Calculated properties

smithsonite (zinc carbonate) by vdW-DF2 => volume per atom 10 A^3/atom; vs experimental value: volume = 9.39 Å³/atom (diffraction)
rock-salt CaS [Fm-3m] by RPBE (remark: without LO-TO splitting) => maximum zone-center phonon frequency (no LO-TO splitting) 199 1/cm; vs experimental value: highest zone-centre phonon = 229 cm⁻¹ (single crystal, infrared reflection)
CuAl2-type iron digermanide by r²SCAN+D4 => formation energy 0.1 eV/atom
tetragonal K3NaSn3Se8 [P4/nbm], structure relaxed with r2SCAN+rVV10 by G0W0 from HSE06 => calculated band-gap energy 3.1 eV; vs experimental value: K3NaSn3Se8 (tetragonal): band gap = 2.2 eV
tetragonal tungsten disilicide [I4/mmm] by revPBE+D3 => elastic stiffness c33 608 GPa, elastic stiffness c44 230 GPa, elastic stiffness c66 238 GPa; vs experimental value: C33 = 552.3 GPa, C44 = 211.6 GPa, C66 = 217.5 GPa
rocksalt potassium iodide by HSE06 => formation energy -1.6 eV/atom; vs experimental value: formation enthalpy = -327.9 kJ/mol (compiled standard enthalpy)
tetragonal FeSb2O4 [P42/mbc] by vdW-DF2 (remark: without LO-TO splitting) => maximum zone-center phonon frequency (no LO-TO splitting) 632 1/cm; vs experimental value: highest zone-centre phonon = 709 cm⁻¹ (polarised Raman)
rocksalt lithium bromide [Fm-3m] by PET-OMAD, harmonic, on a structure that the potential relaxed and DFT didn't (remark: without LO-TO splitting) => maximum zone-center phonon frequency (no LO-TO splitting) 177 1/cm; vs experimental value: LiBr (Fm-3m): highest zone-centre phonon = 170 cm⁻¹ (film, far-infrared transmission)
benitoite-type BaTiSi3O9 by LDA => elastic stiffness c33 228 GPa, elastic stiffness c44 58.6 GPa, elastic stiffness c66 61.1 GPa
cubic vanadium nitride by RPBE => lattice constant a 4.153 Å; vs experimental value: a = 4.137 Å (fcc)
Cr3Si-type Mo3Al by PBEsol => lattice constant a 4.922 Å; vs experimental value: a = 4.95 Å (A15)
K3B6O10Br [R3m] by revPBE => formation energy -2.2 eV/atom
chalcopyrite zinc germanium phosphide [I-42d] by LDA => maximum phonon frequency at Γ with the non-analytical term correction 399 1/cm
CrB-type niobium monoboride by PBEsol => lattice constant a 3.277 Å, lattice parameter b 8.690 Å, c-axis length 3.152 Å; vs experimental value: a = 3.296, b = 8.722, c = 3.165 Å (polycrystal, 295 K, powder X-ray diffraction, on the paper's own axes)
cotunnite-type calcium hydride [Pnma] by MACE-MPA-0 (a learned potential that was trained on PBE), at its own relaxed structure and not DFT's => formation energy -0.6 eV/atom; vs experimental value: formation enthalpy = -186.2 kJ/mol (298 K)
Ruddlesden–Popper Sr3Ti2O7 [I4/mmm] by PBE0 => lattice constant a 3.892 Å, c-axis length 20.285 Å; vs experimental value: a = 3.903 Å
orthorhombic holmium orthoferrite [Pnma] by PBE0 => volume per atom 11 A^3/atom; vs experimental value: volume = 11.22 Å³/atom (diffraction)
L12 LuPd3 by revPBE => volume per atom 17 A^3/atom; vs experimental value: volume = 16.43 Å³/atom (diffraction)
zincblende copper(I) chloride by SCAN => modulus of elasticity in shear (isotropic) 10.1 GPa, orientation-averaged Young's modulus 28.5 GPa, isotropic Poisson ratio ν 0.414, elastic stiffness c11 63.1 GPa, elastic stiffness c12 51.3 GPa, elastic stiffness c13 51.3 GPa; vs experimental value: shear modulus = 8.78 GPa (zincblende, Hill average from single-crystal stiffnesses, ultrasonic pulse), Young's modulus = 24.8 GPa, Poisson's ratio = 0.396 (zincblende, Hill average from single-crystal stiffnesses, ultrasonic pulse), C11 = 45.4 GPa (cubic, single crystal, 298 K), C12 = 36.3 GPa (single crystal, 300 K)
magnesium metasilicate ilmenite by rVV10 => elastic stiffness c33 338 GPa, elastic stiffness c44 92.7 GPa, elastic stiffness c66 138 GPa; vs experimental value: C33 = 382 GPa (ilmenite, single crystal), C44 = 104 GPa (single crystal, Brillouin spectroscopy at room conditions), C66 = 152 GPa (ilmenite, single crystal)
rocksalt barium telluride by BEEF-vdW => formation energy -1.9 eV/atom; vs experimental value: formation enthalpy = -266 kJ/mol (NaCl type (B1), 298 K)
cubic strontium titanate [Pm-3m] by r2SCAN => elastic stiffness c33 353 GPa, elastic stiffness c44 122 GPa, elastic stiffness c66 122 GPa; vs experimental value: C44 = 123.6 GPa (cubic, single crystal)
orthorhombic lithium metagermanate [Cmc21] by BEEF-vdW => calculated band-gap energy 3.7 eV; vs experimental value: optical gap = 6.0 eV
rocksalt lanthanum nitride [Fm-3m] by B3LYP => formation energy -1.4 eV/atom; vs experimental value: formation enthalpy = -303.34 kJ/mol (rock-salt, 298 K)
monoclinic manganese phosphorus trisulfide [C2/m] by optB88-vdW => volume per atom 21 A^3/atom
triclinic KAg2SbS3 [P-1], geometry: r2SCAN by mTASK => calculated smallest direct band-gap energy E_g,dir 2.61 eV
Rh2S3 [Pbcn] by MACE-MPA-0 (a learned potential that was trained on PBE), at its own relaxed structure and not DFT's => volume per atom 16 A^3/atom; vs experimental value: volume = 15.54 Å³/atom (diffraction)
orthorhombic Ba3GeS5 [Pnma] by LDA => volume per atom 26 A^3/atom; vs experimental value: volume = 27.49 Å³/atom (296 K, diffraction)
Heusler Rh2CuSn [Fm-3m] by LDA => formation energy -0.3 eV/atom
BaV2O5(SeO3) [Pnma] by r²SCAN0 => calculated band-gap energy 4.3 eV; vs experimental value: band gap = 2.13 eV (powder, UV-vis diffuse reflectance)
Li2SO4·H2O [P21] by r2SCAN => ε(0) 5; vs experimental value: static permittivity = 6.5 (298 K, component eps33)
β-K3AlF6 [I4/m] by PBE => calculated smallest direct band-gap energy E_g,dir 6.38 eV